Simulation summary

[PBE] γ-TaNO, (001)-oriented surface, 19.3 Å thin film: conduction band minimum below the vacuum level = 4.34 eV
[rSCAN] wurtzite BP, (10-10)-oriented surface, 8.3 Å thin film: calculated lowest direct band-gap energy E_dir = 1.943 eV; vs measured: BP (F-43m): smallest direct gap 4.25 eV (film, photo- and electroreflectance)
[r²SCAN+D3(BJ)] TiSn2S6 in C2/m, monoclinic, two-dimensional crystal, 1-layer-thick film: conduction band minimum below the vacuum level = 5.81 eV
[PBE] B2TaNbO8 in I-4m2, tetragonal, Sn incorporated on the Ta sublattice, 1/4 substitution: calculated widest DOS gap near the Fermi level EF = 2.963 eV, calculated energy separation between the highest filled and lowest empty states = 0.000 eV
[PET-OMAD-S (machine-learned potential)] Hf5ZrN6 in C2/m: GH = 153.2 GPa, E_Hill = 384.4 GPa, Poisson's ratio (Hill) = 0.255
[r²SCAN] Y3SiF5 in P-62m, hexagonal, neutral missing Y atom, 27-atom cell, chemical potentials of the pure elements (remark: doubtful: it includes the strain energy of another functional's geometry): ΔEf = 2.39 eV
[PBEsol] Al2Cu in P-3m1, trigonal: N(E) within ~0.4 eV of EF = 0.265 states/eV per atom
[r²SCAN] In3Al2As2Sb3 in Imm2, orthorhombic, (100)-oriented surface, 6.7 Å thin film: IP = 4.92 eV
[SevenNet-l3i5 (machine-learned potential)] Sr5Ca3 in I4/mmm, tetragonal: GH = 5.89 GPa, E_Hill = 15.54 GPa, ω_max(Γ) of the simulation cell = 129.0 1/cm, mixing energy relative to Sr and Ca in the Fm-3m structure = 14.31 meV per atom, Poisson's ratio (Hill) = 0.319, polycrystalline longitudinal sound velocity = 3.087 km s⁻¹
[r²SCAN] MgCdSe2 in I-42d, tetragonal, (110)-oriented surface, 4.2 Å thin film: conduction band minimum below the vacuum level = 3.43 eV
[revTPSS] Mg2Cl3Br in P-6m2, hexagonal: average electron effective mass = 0.38 m_0
[MACE-MPA-0 (machine-learned potential)] MnFeNi2 in Pmmm, orthorhombic (remark: doubtful: it relaxed to a cell whose proportions differ from the given one's by over 8%; without LO-TO splitting): ω_max(Γ) = 258 1/cm
[r²SCAN] Fe2Ni in Cmme, orthorhombic: N(E) within ~0.2 eV of EF = 0.741 states/eV per atom, spin polarization around the Fermi energy = -64.12 %, largest local spin magnetic moment μ_spin = 2.737 μ_B
[r²SCAN+rVV10] Hg3Zn2CdS3Se3 in P31m, trigonal, (10-10)-oriented surface, 6.2 Å thin film (remark: doubtful: it includes the strain energy of another functional's geometry): surface formation energy = 0.40 J/m²
[LDA] NbVC in P3m1, trigonal, (11-20)-oriented surface, 6.0 Å thin film (remark: doubtful: it includes the strain energy of another functional's geometry): surface formation energy = 3.52 J/m²
[LDA] ZnInGaTe4 in I-4, tetragonal: mean atomic volume = 29.8 A^3/atom
[HSE06@PBE] 2H-GaP, (11-20)-oriented surface, 3.8 Å thin film: conduction band minimum below the vacuum level = 3.55 eV; vs measured: GaP (F-43m): electron affinity 3.8 eV
[PBE] BaSrTi2O6 in Imm2, orthorhombic, vanadium incorporated on the Ti sublattice, 1/8 substitution: total magnetic moment per cell = 1.001 μ_B, largest local spin magnetic moment μ_spin = 0.790 μ_B
[PET-OMat-S (machine-learned potential)] Pd5Ni in P-3m1, trigonal, Au incorporated on the Pd sublattice (site 1 of 3), 1/20 substitution: substitution energy = -0.16 eV
[r²SCAN] Ti2TaNbC4 in R3m, rhombohedral, neutral Ta antisite on the Nb site, supercell of 32 atoms: N(E) within ~0.4 eV of EF = 0.278 states/eV per atom
[r²SCAN] double perovskite Ba2YTaO6 in Fm-3m, cubic, (110)-oriented surface, 8.9 Å thin film: surface formation energy = 1.50 J/m²
[PBEsol] Cd5ZnS5Se in P2, monoclinic: calculated widest DOS gap near the Fermi level EF = 0.996 eV, calculated energy separation between the highest filled and lowest empty states = 0.996 eV
[PBEsol] MgZn2Se3 in P3m1, trigonal, (11-20)-oriented surface, 4.1 Å thin film: surface formation energy = 0.35 J/m²
[PBEsol] MgCd2O3 in P3m1, trigonal, (11-20)-oriented surface, 6.9 Å thin film: average distance from each atom to its closest neighbor = 2.023 Å, slab thickness between the outermost nuclei = 5.519 Å, min. internuclear distance = 1.883 Å
[PW91] WMoTe2Se2, sheet: IP = 4.88 eV
[LAK] AlBN2 in Cm, monoclinic, C incorporated on the N sublattice (4-fold site), 1/16 substitution (remark: doubtful: it includes the strain energy of another functional's geometry): substitution energy = 3.83 eV
[PBE] Al3N2P in Imm2, orthorhombic, (100)-oriented surface, 6.7 Å thin film: IP = 5.49 eV
[HSE03] SnGeSiN4 in P2_1/m, monoclinic, (010)-oriented surface, 4.7 Å thin film: calculated energy band gap = 0.76 eV
[HSE06] HfTiO4 in I41md, (110) surface, 7.1 Å film: calculated energy band gap = 4.23 eV; vs measured: HfTiO4 (orthorhombic, Pbcn): optical gap 3.42 eV (film, as deposited, indirect allowed transition, XPS Hf:Ti 0.48:0.52, optical absorption)
[LDA] Co2NiSi6 in I4/mmm, tetragonal, neutral interstitial Si, 45-atom cell, chemical potentials of the pure elements (remark: doubtful: it includes the strain energy of another functional's geometry): ΔEf = 1.81 eV
[optB88-vdW] TiRu2Al in P4/mmm, tetragonal, Ag incorporated on the Ru sublattice, Ag doping level: 25%: N(E) within ~0.4 eV of EF = 0.391 states/eV per atom
[LDA] InGa3GeO8 in P1, neutral O interstitial, 26-atom cell: largest displacement of a host atom = 0.993 Å